Simulation summary

compound & space group & case & functional & remark & result & expt. \\
\hline
Hg3AsSe4Br & P63mc & - & r²SCAN+D4 & - & density 7.11 g/cm³; energy above competing phases -6 meV/atom & - \\
NbMnAs & Pnma & transition: Néel & PBE force theorem, mean field & - & mean-field Néel temperature by the force theorem 728 K & - \\
PdPb2 & I4/mcm & - & r2SCAN & - & magnetic moment 0.00 μB per atom & - \\
Fe3 Ni3 O8 & R-3m & double counting: fixed, kelvin: 600 & PBEsol+DMFT at 600 K with a fixed double counting & - & magnetic ions' share of the states at the poorer edge of the gap by DMFT, taken as 0 if there is no gap or a wide band sets it 0.0 % & - \\
Cr1 Na1 O6 Tc2 & Cm & - & HSE06 & - & largest atomic moment 2.43 μB; magnetisation 0.00 T & - \\
Cr1 F6 In1 Tl2 & Fm-3m & - & r²SCAN with spin-orbit coupling in second variation & - & orbital moment of the most magnetic atom in r2SCAN -0.027 μB & - \\
Mn1 N2 Ta1 & Cmcm & - & r2SCAN & - & magnetic moment 0.00 μB per atom & - \\
Bi3 Cu1 Pr5 & P6$_3$/mcm & - & r2SCAN & - & shear modulus 24 GPa; Young's modulus 63 GPa & - \\
Ba1 Cl5 Mn1 & Pmmm & - & r²SCAN+U & - & magnetic moment 0.00 μB per atom & - \\
CaCu3Mn4O12 & Im-3 & - & PBE+U & - & volume 10.1 Å³ per atom & volume = 9.49 Å³/atom (diffraction) \\
Ce1 Co1 Si2 & Cmcm & - & r2SCAN & - & formation energy -0.73 eV per atom & - \\
Fe4Co3Si & Im-3m & - & r2SCAN & - & density 7.82 g/cm³; energy above competing phases 133 meV/atom; cohesive energy 4.84 eV/atom; states at Fermi level 0.70 per eV per atom & - \\
In1 Y3 & Pm-3m & - & PBE & - & magnetic moment 0.19 μB per atom & - \\
AgP3H6 & I212121 & - & r2SCAN & - & volume 16.9 Å³ per atom & - \\
ordered Rb$_{0.5}$K$_{0.5}$CrSe & P4mm & - & r2SCAN & - & density 4.11 g/cm³; energy above competing phases 192 meV/atom; cohesive energy 3.01 eV/atom; states at Fermi level 0.05 per eV per atom & - \\
Zr3Ni2PtGa3 & P-62m & - & r2SCAN & - & density 9.00 g/cm³; energy above competing phases 29 meV/atom; cohesive energy 5.30 eV/atom; states at Fermi level 0.30 per eV per atom & - \\
B4 Pa1 & P4/mbm & - & r2SCAN & - & density 9.02 g/cm³; cohesive energy 6.87 eV/atom; states at Fermi level 0.467 per eV per atom & - \\
FeAl3O6 & R3 & temperature: 1600 & PET-OMat, by classical dynamics & - & mean linear thermal expansion from 300 K to 1600 K in dynamics under a universal potential 11.8 10⁻⁶/K & - \\
SrCaNp2O8 & C2/m & - & r2SCAN & the magnetic order is undecided & magnetic moment 0.00 μB per atom & - \\
Ir2Si & I4/mmm & - & r2SCAN & - & volume 13.4 Å³ per atom & - \\
CrSBr & Pmmn & - & r2SCAN & - & magnetic moment 1.00 μB per atom & saturation moment per atom = 0.9167 μB (orthorhombic layered van der Waals, single crystal, in a saturating field, magnetization) \\
Ba2 Br5 Rb1 & P2$_1$/c & - & DD-RSH-CAM with spin-orbit coupling & - & theoretical excess of the least direct gap over the band gap by DD-RSH-CAM 0.00 eV & - \\
Fe1 O4 Ru1 & P2$_1$/c & - & r²SCAN+U & - & shear modulus 97 GPa; Young's modulus 252 GPa & - \\
Ga1 Re1 Si1 & P4/nmm & - & PBE & - & shear modulus 153 GPa; Young's modulus 365 GPa & - \\